* grattarolaite (Fe₃PO₇) (R3m, #160), +2.4% isotropic strain within the (0001) plane: LDA+U (remark: not the ground state) hole effective mass (harmonic mean over directions) 2.154 m₀, highest spin magnetic moment among all atomic sites 4.292 μB; vs measured: Fe3PO7 (R3m): ordered moment 4.14 μB (for Fe, at 4.5 K, by neutron diffraction, on a powder)
* hexagonal WSeTe (P6̄m2, #187), +3% isotropic strain within the (0001) plane: DFT (LDA) (remark: doubtful: the gap is so narrow that the bands may be inverted) hole effective mass (harmonic mean over directions) 0.768 m₀
* tetragonal SrBaTi₂O₆ (P4/mmm, #123): r²SCAN+D3(BJ) (remark: doubtful) hole effective mass (harmonic mean over directions) 1.191 m₀
* CdMg4O5 (I-4m2), -2.4% biaxial strain in the (001) plane: DFT-PBEsol (remark: doubtful) hole effective mass (harmonic mean over directions) 1.393 m₀
* Sn₂NBr, two-dimensional crystal, uniaxial ΔL/L_0 = +1.6% along the in-plane direction orthogonal to a shortest lattice vector: DFT (r2SCAN) (remark: doubtful) hole effective mass (harmonic mean over directions) 0.788 m₀
* rhombohedral Au₃AsS₃ (R3c, #161): DFT-PBEsol hole effective mass (harmonic mean over directions) 0.762 m₀, G_VRH 11.45 GPa, polycrystalline Young's modulus (Hill) 31.06 GPa, c11 48.51 GPa, c12 24.41 GPa
* β-Si3N4 (P63/m), -2% uniaxial strain along [1-100]: DFT (r2SCAN) hole effective mass (harmonic mean over directions) 0.993 m₀, energy difference ΔE with respect to the unstrained lattice 4.398 meV atom⁻¹, stress along the uniaxial loading direction (positive for tension) -6.674 GPa
* InP, +2.4% isotropic strain within the (001) plane: DFT (r2SCAN) hole effective mass (harmonic mean over directions) 0.146 m₀; vs measured: unstrained InP (F-43m): hole mass 0.64 m_e (weighted average)
* Na5Cl4Br (R-3m), +2.4% biaxial strain in the (0001) plane, other dimensions held: DFT (LDA) hole effective mass (harmonic mean over directions) 1.197 m₀, energy difference ΔE with respect to the unstrained lattice 5.161 meV atom⁻¹, mean in-plane normal stress in the tension-positive convention 1.518 GPa
* SnSb₂Te₄, two-dimensional crystal: DFT-PBE hole effective mass (harmonic mean over directions) 0.157 m₀
* rhombohedral ScYO₃ (R3c, #161): DFT (LDA) (remark: doubtful) hole effective mass (harmonic mean over directions) 1.695 m₀
* tetragonal Pb₂SeS (P4̄m2, #115): DFT (r2SCAN) (remark: doubtful) hole effective mass (harmonic mean over directions) 0.589 m₀
* orthorhombic W₃MoSe₈ (Pmm2, #25), +4.5% isotropic strain within the (010) plane: PBE+D3(BJ) hole effective mass (harmonic mean over directions) 0.702 m₀, energy difference ΔE with respect to the unstrained lattice 52.05 meV atom⁻¹, mean in-plane normal stress in the tension-positive convention 8.782 GPa
* tetragonal Cu₂AlGaS₄ (I4̄, #82), -1% isotropic strain within the (001) plane: PBE+D3 hole effective mass (harmonic mean over directions) 0.528 m₀
* cubic K2SnCl6 (Fm-3m): DFT (LDA) (remark: doubtful) hole effective mass (harmonic mean over directions) 1.144 m₀
* A-type Y2O3 (P-3m1): GLLB-SC hole effective mass (harmonic mean over directions) 1.114 m₀
* rhombohedral Li₇NbO₆ (R3, #146), -2% isotropic strain within the (0001) plane: DFT (r2SCAN) hole effective mass (harmonic mean over directions) 1.269 m₀
* cubic MgZnGa₄O₈ (F4̄3m, #216), +2.4% biaxial strain parallel to (110), zero out-of-plane strain: DFT-PBE hole effective mass (harmonic mean over directions) 2.157 m₀, energy difference ΔE with respect to the unstrained lattice 13.75 meV atom⁻¹, mean in-plane normal stress in the tension-positive convention 8.411 GPa
* monoclinic MoWTe₄ (C2/m, #12), +2.4% [010] uniaxial strain: rev-vdW-DF2 (remark: doubtful) hole effective mass (harmonic mean over directions) 1.356 m₀
* HfGeZrTiO8 (I-4): DFT (r2SCAN) hole effective mass (harmonic mean over directions) 2.150 m₀
* pre-perovskite PbTiO3 (I4/m): DFT (LDA) hole effective mass (harmonic mean over directions) 1.288 m₀
* PbMg3S4 (R3m), at 2 GPa: BLYP (remark: doubtful) hole effective mass (harmonic mean over directions) 2.189 m₀
* HfZrSe₄, two-dimensional crystal, strained +1% along both in-plane axes: DFT-PBEsol hole effective mass (harmonic mean over directions) 0.168 m₀, energy difference ΔE with respect to the unstrained lattice 1.994 meV atom⁻¹, mean in-plane 2D stress (positive = tensile) 0.814 N/m
* monoclinic SnSi₄C₅ (Cm, #8): DFT-PBE hole effective mass (harmonic mean over directions) 0.639 m₀